SrCuV2O7 (Pnma): calculated and measured properties

Volume: calculated: r²SCAN 13.26 Å³/atom; r2SCAN+U 13.32 Å³/atom | experiment: 13.35 Å³/atom (diffraction)